Calculated properties

[SCAN+rVV10] Ga2In3PAs4 [Cm, monoclinic]: atomic volume = 25 Å³/atom
[PBEsol] Al2Ga2InP5 [C2221, orthorhombic] (remark: doubtful: it relaxed to a cell whose proportions differ from the given one's by over 8%): ΔE_f = -0.4 eV per atom
[optB86b-vdW] Pb2Hg3CdSi2P8 [C2, monoclinic] (remark: doubtful: it includes the strain energy of another functional's geometry): ΔE_f = 0.1 eV per atom
[r²SCAN] Fe4MnV5 [P4/mmm, tetragonal], +3% isotropic strain within the (001) plane (remark: doubtful): magnetic moment = 0.3 μ_B/atom
[r²SCAN] IrSr2O4 [P2/m, monoclinic]: ΔE_f = -2.0 eV per atom
[PBEsol] cubic TiS2 [Fd-3m, cubic], applied [001]–[110] shear of +3.38%: strain energy = 2.678 meV/atom, shearing stress = 1.374 GPa
[SevenNet-l3i5 (machine-learned potential)] TiPdAu [I4mm] (remark: without LO-TO splitting): highest Γ-point phonon frequency = 201 cm⁻¹
[PBEsol] rock-salt PuSb: unit cell dimension a = 6.135 Å, ρ_calc = 10.53 g cm⁻³, average distance from each atom to its closest neighbor = 3.067 Å, minimum first-shell coordination distance d_min of Sb = 3.067 Å, maximum first-shell Sb–neighbour separation r_max = 3.067 Å; vs measured: a = 6.24 Å (NaCl type), density 9.86 g/cm³ (fcc)
[r²SCANh] CdMnMg2SeTe3 [Pm, monoclinic] (remark: not the ground state): calculated band gap E_g = 2.3 eV
[MACE-MPA-0 (machine-learned potential)] beta-MnO2 [P42/mnm]: atomic volume = 10 Å³/atom; vs measured: volume 9.30 Å³/atom (diffraction)
[PET-OMat-S (machine-learned potential)] lacunar spinel GaTi4S8: compression modulus = 60 GPa
[PET-OMat-S+D3(BJ) (machine-learned potential)] rhombohedral Bi2Se3 [R-3m, rhombohedral], +0.5% uniaxial deformation along [11-20]: strain energy = 0.135 meV/atom, uniaxial stress (tension positive) = 0.284 GPa